When antiperovskite Ca3PbO (Pm-3m) is calculated with PBE+D3, the mean atomic volume is 22.6 Å3/atom. In the lab, it shows a volume of 22.77 Å³/atom (diffraction).
When PdPt3Si4 (Amm2) (uniaxially strained by -1% along [010]) is calculated with DFT-PBEsol, the mean atomic volume is 14.2 Å3/atom.
We ran PET-OMat-S+D3(BJ) (machine-learned potential) on W4S7Se (P3m1) ((0001) plane strained biaxially by +2.4%) and found that its mean atomic volume is 18.6 Å3/atom.
When LiAlO2 (R-3m) is calculated with DFT-PBE, the mean atomic volume is 10.0 Å3/atom. When LiAlO2 (P41212) is measured, the volume is 10.43 Å³/atom (345 K, diffraction).
We ran DFT-r2SCAN on Ga3AsP2O12 (C2) ((001) plane strained biaxially by +0.8%) and found that its mean atomic volume is 13.3 Å3/atom.
We ran PBE+SOC on wurtzite BeTe (P63mc) and found that its mean atomic volume is 22.5 Å3/atom.
When Ru6GeSi (P4/mmm) is calculated with PET-OMat-S (machine-learned potential), the mean atomic volume is 13.9 Å3/atom.
We ran SevenNet-0 (machine-learned potential) on Ni (Fm-3m) and found that its mean atomic volume is 10.8 Å3/atom. In the lab, Ni (Fm-3m) shows a volume of 10.94 Å³/atom (diffraction).
When WMoSe2Te2 (Pm) (uniaxially strained by -2% along [100]) is calculated with rev-vdW-DF2, the mean atomic volume is 23.2 Å3/atom.
When Ti2Pt2SiGe (P-4m2) (uniaxially strained by -3.6% along [100]) is calculated with DFT-PBE, the mean atomic volume is 17.3 Å3/atom.
When TiCo6Ge6 (P6/mmm) ((11-20) plane strained biaxially by -1%) is calculated with MACE-MPA-0 (machine-learned potential), the mean atomic volume is 13.0 Å3/atom.
We ran r²SCAN+rVV10 on GeBi4Te7 (P-3m1) and found that its mean atomic volume is 33.5 Å3/atom.
We ran PET-OMAD-S+D3(BJ) (machine-learned potential) on CaMg2Sb2 (P-3m1) ((0001) plane strained biaxially by -0.75%) and found that its mean atomic volume is 26.1 Å3/atom. Experimentally, unstrained CaMg2Sb2 (P-3m1) has a volume of 28.51 Å³/atom (diffraction).
We ran DFT-PBE on TiCrSn (Pnma) and found that its mean atomic volume is 17.2 Å3/atom.
We ran MACE-MPA-0 (machine-learned potential) on Ga2Al5BN8 (P3m1) and found that its mean atomic volume is 10.4 Å3/atom.
When HfZrN2 (R-3m) is calculated with DFT-PBEsol, the mean atomic volume is 11.6 Å3/atom.
When SrCaHf2O6 (Imm2) is calculated with DFT (LDA), the mean atomic volume is 12.7 Å3/atom.
When MgZnO2 (P3m1) ((0001) plane strained biaxially by +3%) is calculated with PET-MAD-S 1.6 (machine-learned potential), the mean atomic volume is 12.3 Å3/atom.
We ran MS2 on rock-salt NaBr and found that its mean atomic volume is 26.2 Å3/atom. Experiment gives it a volume of 26.64 Å³/atom (diffraction).
We ran MACE-MPA-0 (machine-learned potential) on SrScCuS3 (Cmcm) and found that its mean atomic volume is 20.2 Å3/atom.
When ZrO2 (P42/nmc) (+1.5% biaxial strain in the (110) plane) is calculated with DFT-PBE, the mean atomic volume is 11.8 Å3/atom. In experiments on unstrained ZrO2 (P42/nmc), the volume is 11.13 Å³/atom (diffraction).
When AgSn (P4/mmm) is calculated with PBE+D3(BJ), the mean atomic volume is 21.3 Å3/atom.
When FeCl3 (Pm-3m) (at 6 GPa) is calculated with DFT-PBE, the mean atomic volume is 24.1 Å3/atom. In experiments on FeCl3 (R-3) at ambient pressure, the volume is 23.04 Å³/atom (diffraction).
When Si5C3Ge2 (R3m) (at 2.5 GPa) is calculated with CHGNet 0.3.0 (machine-learned potential) (remark: doubtful: it relaxed to a cell whose proportions differ from the given one's by over 8%), the mean atomic volume is 13.3 Å3/atom.